compound & space group & case & method & remark & result & experimental value \\
\hline
Zr2V2B3 (zirconium vanadium boride) & C2/m, #12 & - & PBEsol & - & ΔE_f -0.3 eV atom⁻¹ & - \\
Sc-Pt-Bi compound Sc2Pt8Bi & P4/mmm, #123 & - & TPSS & - & DOS within ~0.4 eV of E_F 0.448 states/eV per atom & - \\
bcc Ar & Im-3m, #229 & - & HSE06+D3 & - & calculated density 1.487 g/cc; average nearest-neighbor distance ⟨d_NN⟩ 3.870 Å; lattice parameter a 4.469 Å; mean bond length between the Ar site and its 8 nearest neighbours 3.870 Å & Ar (fcc, Fm-3m): density 1.771 g/cm³ (0 K) \\
TiFe2Cd & P4/mmm & - & HSE06 & doubtful & DOS within ~0.2 eV of E_F 0.440 states/eV per atom; spin polarization near the Fermi level -29.57 %; largest local magnetic moment (spin contribution) 3.004 Bohr magnetons & - \\
C14H16Cl2N2O6 & P-1, #2 & at 2 GPa & rVV10 & doubtful & average electron effective mass 7.63 m_0 & - \\
Ni2In & P-3m1 & - & rSCAN & doubtful: it includes the strain energy of another functional's geometry & ΔE_f -0.1 eV atom⁻¹ & - \\
TiWS3Se & P3m1 & - & GFN1-xTB (tight binding) & doubtful: it relaxed to a cell whose proportions differ from the given one's by over 8%; without LO-TO splitting & highest phonon wavenumber at q = 0 (without LO–TO splitting) 411 1/cm & - \\
rock-salt ScN & Fm-3m, #225 & (001) in-plane biaxial strain of +1% & r2SCAN & - & strain-induced change in total energy 2.987 meV/atom; average in-plane stress (tensile positive) 4.401 GPa & - \\
Pb3SSe2 & P-3m1 & -1.5% biaxial strain in the (0001) plane & PET-MAD-S 1.6 (machine-learned potential) & without LO-TO splitting & highest phonon wavenumber at q = 0 (without LO–TO splitting) 200 1/cm & - \\
Ti-Nb-Ni-Cu compound TiNb2NiCu6 & P4mm, #99 & - & PBEsol & - & ΔE_f 0.0 eV atom⁻¹ & - \\
CH3Cl3Sn & Pnma, #62 & +3.6% shear, axes [001] and [010] & rVV10 & - & average electron effective mass 0.67 m_0 & - \\
Nb3Ru3Ga2 & R3m & on the lattice of V3Ru3Ga2 & r2SCAN-L & - & calculated E_g 0.0 eV & - \\
CoSe2 (cobalt selenide) & C2/m, #12 & at 9 GPa & PET-MAD-S 1.6 (machine-learned potential) & - & mean atomic volume 16 A^3/atom & CoSe2 (Pa-3) at ambient pressure: volume 16.76 Å³/atom (diffraction) \\
Au-Al compound Au5Al & P4/mmm, #123 & - & HSE06 & doubtful: it relaxed to a cell whose proportions differ from the given one's by over 8% & mean atomic volume 17 A^3/atom & - \\
magnetite (Fe3O4) & - & - & SevenNet-0 (machine-learned potential) & - & mean atomic volume 11 A^3/atom & volume 10.53 Å³/atom (8 K, diffraction) \\
Ba2Pd2TeSeO12 & C2 & - & PBEsol & - & bulk modulus 102 GPa & - \\
FeVO4 (iron vanadium oxide) & Cmmm, #65 & - & r2SCAN & doubtful: the cell may not be fully relaxed & net magnetization 0.8 μB/atom & - \\
SnSe (tin selenide) & I4/mmm, #139 & lattice fixed to that of PbSe & HSE12 & - & calculated direct gap E_g,dir 1.482 eV; median optical excitation energy 2.944 eV & unstrained SnSe (orthorhombic (GeS-type, Pnma)): smallest direct gap 1.07 eV (single crystal, 20 K, photoreflectance) \\
Nb-Re compound Nb8Re & I4/mmm, #139 & - & MACE-MPA-0 (machine-learned potential) & without LO-TO splitting & highest phonon wavenumber at q = 0 (without LO–TO splitting) 222 1/cm & - \\
Mn-Ru-Sn compound MnRu5Sn6 & C2/m, #12 & - & r2SCAN & - & bulk modulus 140 GPa & - \\
LaCN2F & Cmcm & - & vdW-DF3-opt1 & doubtful: it includes the strain energy of another functional's geometry & ΔE_f -1.9 eV atom⁻¹ & - \\
C5H10N2O5 & C2/c, #15 & at 1 GPa & r2SCAN+D3(BJ) & - & calculated E_g 5.3 eV & - \\
Y2Zr2O7 (yttrium zirconium oxide) & C2/m, #12 & - & SCAN0 & - & calculated E_g 6.9 eV & - \\
Ca2YFe3O8 (calcium yttrium iron oxide) & P4/mmm, #123 & - & r2SCAN & - & DOS within ~0.4 eV of E_F 0.214 states/eV per atom; spin polarization near the Fermi level -42.20 %; largest local magnetic moment (spin contribution) 4.056 Bohr magnetons & - \\